Volume: calculated and measured

C4H8F2O6Pb2S2 (C2/c): calculated: r²SCAN+rVV10 10.92 Å³/atom | lab: 11.09 Å³/atom (150 K, diffraction)
Sb2Te3 (R-3m): calculated: revPBE+D3 33.27 Å³/atom; DFT-PBEsol 31.49 Å³/atom; PBE+D3(BJ) 31.45 Å³/atom | lab: 31.97 Å³/atom (302 K, diffraction); 31.24 Å³/atom (diffraction)
ramanite-(Cs) (CsB5O6(OH)4·2H2O): calculated: r²SCAN+rVV10 10.63 Å³/atom | lab: 11.28 Å³/atom (diffraction)
CdPdF6 (R-3): calculated: DFT (LDA) 12.54 Å³/atom; DFT-r2SCAN 13.51 Å³/atom; optB88-vdW 13.42 Å³/atom | lab: 13.40 Å³/atom (diffraction)